Within HSE06, MgAl2S2Se2 (No. 166) (-2.4% biaxial strain in the (0001) plane) is found to have a calculated energy band gap of 3.21 eV.
Within LAK, K2NaScF6 (No. 123) (+1.6% biaxial strain in the (110) plane) is found to have a calculated energy band gap of 5.66 eV.
Li8HfO6 (No. 148) (+1% biaxial strain in the (0001) plane) was studied in HSE06@PBE, where its calculated energy band gap equals 7.05 eV.
Hg2AsBr (R3m) was studied in r²SCAN+rVV10, where its calculated energy band gap equals 0.00 eV.
InGa2AlO6 (No. 146) was studied in PBE+D3(BJ), where its calculated energy band gap equals 2.44 eV.
Within HSE06+D3(BJ), Sr2MgB2Se6 (C2/m) is found to have a calculated energy band gap of 1.85 eV.
Within HSE06@PBE, 2H-SiC (P63mc) (+2.4% uniaxial strain along [1-100]) is found to have a calculated energy band gap of 3.19 eV. When unstrained SiC (2H, P63mc) is measured, the band gap is 3.2 eV.
Within PBE, tetragonal Ag2HgI4 (+2.4% biaxial strain in the (001) plane, other dimensions held) is found to have a calculated energy band gap of 1.18 eV. Experimentally, Ag2HgI4 (I-4) has a band gap of 2.45 eV (nanostructure, diffuse reflectance).
PbSnCl4 (C2/m) was studied in r²SCAN+rVV10, where its calculated energy band gap equals 2.69 eV.
Within HSE06, wurtzite-derived β-CuGaO2 is found to have a calculated energy band gap of 1.31 eV. Experimentally, it has a band gap of 1.47 eV (powder, diffuse reflectance absorption edge).
Within PBE0, Li5BiO (No. 216) is found to have a calculated energy band gap of 1.25 eV.
Hf5As5O2 (C2/m) was studied in PBE, where its calculated energy band gap equals 0.00 eV.
BaZnF4 (No. 166) was studied in PBE, where its calculated energy band gap equals 3.57 eV.
Within HSE06@PBE, InAl5As6 (No. 25) is found to have a calculated energy band gap of 1.93 eV.
Within optB88-vdW, HfZrI8 (No. 3) is found to have a calculated energy band gap of 1.73 eV.
Zn6S5Se (P-4m2) (+1.5% uniaxial strain along [110]) was studied in PBEsol, where its calculated energy band gap equals 1.81 eV.
Within r²SCAN, Sr2TiTaO6 (P4/mmm) is found to have a calculated energy band gap of 0.00 eV.
Within HSE06@PBE, ZrWO5 (Pmn21) is found to have a calculated energy band gap of 2.70 eV.
Mg3Sb2As2P2 (No. 35) (+1% uniaxial strain along [010], other dimensions held) was studied in r²SCAN, where its calculated energy band gap equals 0.00 eV.
Within HSE06@PBE, In2GaAlN4 (Cm) (+0.75% uniaxial strain along [100]) is found to have a calculated energy band gap of 1.56 eV.
Zn4InScO7 (No. 194) (+3% biaxial strain in the (0001) plane, other dimensions held) was studied in PBE, where its calculated energy band gap equals 1.07 eV.
Within PBEsol, Cd3SeTe2 (I-4m2) (+1.6% biaxial strain in the (001) plane, other dimensions held) is found to have a calculated energy band gap of 0.43 eV.
GaAl3O6 (No. 8) was studied in mBJ, where its calculated energy band gap equals 5.79 eV. Experimentally, GaAl3O6 (alloy, R-3c) has a band gap of 7.88 eV (film, XPS energy-loss onset).
Within PBEsol, HfC (P63/mmc) (at 10 GPa) is found to have a calculated energy band gap of 0.00 eV.